1. Ba2ZnCuP2 (P-6m2): r2SCAN+rVV10 net magnetization 0.07 μ_B/atom
2. RbBeAs (No. 187): r2SCAN lowest q = 0 optical phonon frequency ν_opt (minus sign if imaginary) 83.06 cm^-1, lattice thermal conductivity (κ_xx + κ_yy + κ_zz)/3 at 300 K 9.432 W/(m·K), in-plane (⊥ c) lattice thermal conductivity at 300 K 12.38 W/(m·K), c-axis lattice thermal conductivity at 300 K 3.542 W/(m·K), Tr(κ_L)/3 at 300 K with zero isotopic mass variance 9.520 W/(m·K)
3. Be₃HgTe₄ (No. 215), -1.5% biaxial strain in the (110) plane: PBEsol strain energy per atom 3.808 meV per atom, average in-plane stress (σ_xx + σ_yy)/2 (tensile > 0) -1.634 GPa
4. Ga₂AlP₂As (No. 8), +1.6% uniaxial strain along [100]: r2SCAN maximum distance from Al to its first-shell neighbors 2.432 Å, mean lateral strain ε_lat -0.354 %
5. EuFCl (No. 129): HSE06 lowest q = 0 optical phonon frequency ν_opt (minus sign if imaginary) 78.32 cm^-1
6. BaMgGe (No. 129): HSE12+SOC V/N 28.8 Å³ per atom [observed: volume = 28.42 Å³/atom (diffraction)]
7. Be₂Ge₂P₃As (No. 5): PET-OMat-S (machine-learned potential) compression modulus 78 GPa
8. ScTi₅ (No. 189): WC (remark: doubtful: it includes the strain energy of another functional's geometry) E_f 0.03 eV/atom
9. CaLaPdZn2 (Imm2), +2.4% biaxial strain in the (100) plane: HSE06 calculated E_g 0.00 eV
10. HfGe (No. 194), started as NiAs type: PBEsol density of states N(E) averaged over approximately E_F ± 0.2 eV 0.375 states/eV per atom, Fermi velocity averaged over the Fermi surface 4.415 10⁵ m/s, direction-averaged Drude plasma frequency 3.500 eV, Drude ħω_p (ab-plane component) 3.422 eV, Drude plasma frequency for light polarized along c 3.651 eV, mean ρ_0 × λ over crystal directions 22.58 10⁻¹⁶ Ω m²
11. MgLaPd₂Al (No. 119): PBEsol compression modulus 91 GPa
12. AgIn2Sb (Cm): PBEsol V/N 23.5 Å³ per atom
13. In₂Al₄P₃Sb₃ (No. 156): HSE06 V/N 26.4 Å³ per atom
14. LaC (I4/mmm): LDA E_f 0.46 eV/atom
15. MnPtO₄ (No. 2): PBEsol+SOC net magnetization 0.00 μ_B/atom
16. TaVB₄ (No. 191), 1 + 1 superlattice: r2SCAN V/N 8.5 Å³ per atom
17. In₃AlBi₄ (No. 6): r2SCAN (remark: without LO-TO splitting) highest Γ-point phonon frequency 267 cm^-1
18. CdSnO₃ (No. 161): SCAN calculated E_g 1.36 eV [observed: CdSnO3 (Pnma): band gap = 3.0 eV (powder)]
19. Ti₂PtCuAl₄ (No. 38): r2SCAN+SOC V/N 15.4 Å³ per atom
20. As₃PTe₆ (No. 6): rVV10 (remark: without LO-TO splitting) highest Γ-point phonon frequency 247 cm^-1
21. CuGa₃As₂Te₂ (No. 115), +1% biaxial strain in the (110) plane: r2SCAN strain energy per atom 1.476 meV per atom, average in-plane stress (σ_xx + σ_yy)/2 (tensile > 0) 0.937 GPa
22. B₁₂SiC (No. 160): RPA@r2SCAN E_f 0.01 eV/atom
23. Zr₂FeIn (No. 123): PBEsol+DMFT largest screened d-shell local moment in the paramagnetic phase 0.737 μB, max. instantaneous d moment 1.835 μB, quasiparticle mass enhancement 1/Z 1.672
24. Rh5Pt (P4/mmm), on the lattice of Pd5Pt: MN12-L density of states N(E) averaged over approximately E_F ± 0.2 eV 1.252 states/eV per atom